Calculated properties

With MACE-MPA-0 (machine-learned potential), we obtain for Sc9Al3O2 (P-3m1) (-1.2% uniaxial strain along [11-20]) an energy relative to the unstrained cell of 1.095 meV/atom and a uniaxial stress, positive in tension of -1.593 GPa.

With r2SCAN+D4, we obtain for C4H10N2O2 (Pnma) (+0.8% biaxial strain in the (100) plane) a computed band gap of 4.82 eV.

Calculations on C₁₄H₈Hg₂I₄S₆ (P1̄) with HSE06+D3 yield a lattice constant a of 8.127 Å, a density of 3.292 g/cm³, a mean distance to the nearest neighbour of 1.533 Å, a shortest distance from Hg to its first shell of neighbours of 2.539 Å and a longest distance from Hg to its first shell of neighbours of 2.858 Å. When C14H8Hg2I4S6 (P-1) is measured, a = 7.863, b = 8.193, c = 10.465 Å (single crystal, 100 K, single-crystal X-ray diffraction, on the paper's own axes).

With revM06, we obtain for Al₃BNP₃ (Cm) (+1% equibiaxial strain in (010)) an onset of strong absorption (10 per μm) of 4.367 eV, a reflectance at 589 nm of 21.08 %, a refractive index at 589 nm of 2.698, an extinction coefficient at 589 nm of 0.000, a refractive index at 193 nm of 3.674 and an extinction coefficient at 193 nm of 1.803.

Calculations on Au₈In₂SnPbSb₄ (Cmmm) ([100]–[010] shear strain: +1.5%) with HSEsol+SOC yield a density of states within about 0.4 eV of the Fermi level of 0.374 states/eV per atom.

Calculations on ScCr2Ge2 (I4/mmm) (-1.5% biaxial strain in the (001) plane) with HSE06 yield a computed band gap of 0.00 eV.

With r²SCAN, we obtain for V₂MoO₈ (Cmm2) a lattice constant a of 3.655 Å, a lattice constant b of 19.21 Å, a lattice constant c of 4.072 Å, a density of 3.784 g/cm³ and a mean distance to the nearest neighbour of 1.729 Å. As measured, V2MoO8 (Cmm2) has a = 3.62, b = 19.4, c = 4.13 Å (diffraction, on the paper's own axes).

Calculations on Hf₃Zr₃PtSb₂ (P6̄2m) with PET-OMat-S (machine-learned potential) yield a volume of 21.8 Å³ per atom.